First-principles data

compound	symmetry	system	functional	result	experiment
rhombohedral Ga2SeS	R3m, rhombohedral	-	r²SCAN+D3(BJ)	a-axis lattice constant 3.669 angstrom; c lattice constant 47.37 angstrom; volumetric mass density 4.520 g/cm³; mean nearest-neighbor separation 2.391 angstrom; smallest first-neighbour distance of gallium 2.353 angstrom; distance from gallium to the furthest atom in its first coordination sphere 2.438 angstrom	-
tetragonal Ru2LaSiAs	I4mm, tetragonal	-	r2SCAN	a-axis lattice constant 4.222 angstrom; c lattice constant 10.21 angstrom; volumetric mass density 8.105 g/cm³; mean nearest-neighbor separation 2.564 angstrom; smallest first-neighbour distance of silicon 2.367 angstrom; distance from silicon to the furthest atom in its first coordination sphere 2.367 angstrom	-
HfFeNiSi2	I-4m2	-0.8% uniaxial strain along [001]	r2SCAN	a-axis lattice constant 3.720 angstrom; c lattice constant 9.551 angstrom; volumetric mass density 8.777 g/cm³; mean nearest-neighbor separation 2.360 angstrom; smallest first-neighbour distance of silicon 2.232 angstrom; distance from silicon to the furthest atom in its first coordination sphere 2.309 angstrom	-
Rb2LiBi	Cmcm	-2% biaxial strain in the (001) plane	HSE06	a-axis lattice constant 11.04 angstrom; b 8.747 angstrom; c lattice constant 6.734 angstrom; volumetric mass density 3.953 g/cm³; mean nearest-neighbor separation 3.227 angstrom; smallest first-neighbour distance of bismuth 2.735 angstrom	-
Sc2O2S	P-3m1	-4.5% uniaxial strain along [0001]	r2SCAN	a-axis lattice constant 3.589 angstrom; c lattice constant 5.986 angstrom; volumetric mass density 3.829 g/cm³; mean nearest-neighbor separation 2.198 angstrom; smallest first-neighbour distance of scandium 2.076 angstrom; distance from scandium to the furthest atom in its first coordination sphere 2.131 angstrom	-
tetragonal AgSrO2	P4/mmm, tetragonal	uniaxial [001] strain of +0.8%	r2SCAN	a-axis lattice constant 4.196 angstrom; c lattice constant 3.387 angstrom; volumetric mass density 6.335 g/cm³; mean nearest-neighbor separation 2.248 angstrom; smallest first-neighbour distance of strontium 2.696 angstrom; distance from strontium to the furthest atom in its first coordination sphere 2.696 angstrom	-
orthorhombic Sr2BaO3	Immm, orthorhombic	-	HSE06	a-axis lattice constant 3.721 angstrom; b 5.293 angstrom; c lattice constant 11.24 angstrom; volumetric mass density 5.406 g/cm³; mean nearest-neighbor separation 2.575 angstrom	-
rhombohedral KFrF2	R-3m, rhombohedral	-1.2% isotropic strain within the (0001) plane	r2SCAN	a-axis lattice constant 4.008 angstrom; c lattice constant 20.24 angstrom; volumetric mass density 5.311 g/cm³; mean nearest-neighbor separation 2.797 angstrom; smallest first-neighbour distance of francium 3.017 angstrom; distance from francium to the furthest atom in its first coordination sphere 3.017 angstrom	-
monoclinic AlBN2	Pm, monoclinic	uniaxial [100] strain of -1%	r²SCAN+rVV10	a-axis lattice constant 3.096 angstrom; b 2.779 angstrom; c lattice constant 4.434 angstrom; volumetric mass density 2.924 g/cm³; mean nearest-neighbor separation 1.528 angstrom; smallest first-neighbour distance of nitrogen 1.369 angstrom	-
Sr2AlNbO6	Fm-3m	-	HSE06	a-axis lattice constant 7.772 angstrom; volumetric mass density 5.533 g/cm³; mean nearest-neighbor separation 2.087 angstrom; smallest first-neighbour distance of niobium 1.971 angstrom; distance from niobium to the furthest atom in its first coordination sphere 1.971 angstrom	a = 7.786 Å (experimental cell edge)
triclinic AlInCdSe3Te	P1, triclinic	uniaxial [100] strain of +2.4%	r2SCAN	a-axis lattice constant 6.028 angstrom; b 5.916 angstrom; c lattice constant 7.078 angstrom; volumetric mass density 4.979 g/cm³; mean nearest-neighbor separation 2.509 angstrom; smallest first-neighbour distance of aluminum 2.407 angstrom	-
delta-Ni3Nb	-	-1.6% isotropic strain within the (010) plane	r2SCAN	a-axis lattice constant 4.147 angstrom; b 5.134 angstrom; c lattice constant 4.439 angstrom; volumetric mass density 9.452 g/cm³; mean nearest-neighbor separation 2.490 angstrom; smallest first-neighbour distance of niobium 2.535 angstrom	Ni3Nb (Pmmn): a = 4.25, b = 5.11, c = 4.54 Å (diffraction, on the paper's own axes)